Computed values

| formula | symmetry | system | experiment | method | remark | calculated minimum direct energy gap [eV] |
|---|---|---|---|---|---|---|
| ScAl3O6 | R3 | - | - | r2SCAN meta-GGA | - | 5.318 |
| wurtzite GaAs | P63mc | +2% biaxial strain in the (10-10) plane | unstrained GaAs (sphalerite, F-43m): band gap = 1.43 eV (at Γ) | PBEsol+D3 | doubtful: the gap is so narrow that the bands may be crossed or inverted | 0.104 |
| orthorhombic TiPbO3 | Amm2, No. 38 | - | - | DFT (PBE) | - | 2.593 |
| ScAlN2 | P-6m2 | +4.5% shear strain between [1-100] and [0001] | - | GW (G0W0@PBE) | - | 2.673 |
| tetragonal Nb2Al2Pb3BaO12 | I4mm, No. 107 | - | - | HSE06@PBE | - | 2.746 |
| trigonal Al2GaInN4 | P3m1, No. 156 | -1% equibiaxial strain in (0001) | - | HSEsol | - | 2.225 |
| HfGeSi4N8 | Pm | +2.4% biaxial strain in the (001) plane | - | optB86b-vdW | - | 3.070 |
| HfZr2TiO8 | Pm | +3% biaxial strain in the (001) plane | - | DFT (PBE) | - | 3.276 |
| monoclinic W2ZnCdO8 | P2, No. 3 | -3% equibiaxial strain in (010) | - | HSE06@PBE | - | 4.756 |
| monoclinic InS | C2/m, No. 12 | - | InS (orthorhombic, Pnnm): smallest direct gap = 2.58 eV (single crystal, 10 K, optical absorption) | PBE+D3(BJ) | - | 1.442 |
| trigonal Al2Se3 | P-3m1, No. 164 | - | Al2Se3 (defect wurtzite, P63mc): band gap = 3.1 eV (300 K) | HSE06@PBE | - | 1.900 |
| ZnHgBr4 | - | sheet, +1.2% biaxial strain in its plane | - | HSE06@PBE | - | 3.251 |
| cubic NbNa3S4 | P-43m, No. 215 | - | - | HSE06@PBE | - | 4.295 |
| YInB2N4 | Cm | - | - | HSE06@PBE | - | 1.878 |
| monoclinic Sn2Ge2SeTe3 | Cm, No. 8 | +1.6% strain along the [001] axis, no transverse cell relaxation | - | HSE06@PBE | - | 0.732 |
| wurtzite InAs | - | - | InAs (wurtzite, P63mc): band gap = 0.48 eV (nanostructure, 10 K, polarized photocurrent spectroscopy) | HSE06 hybrid DFT | - | 0.472 |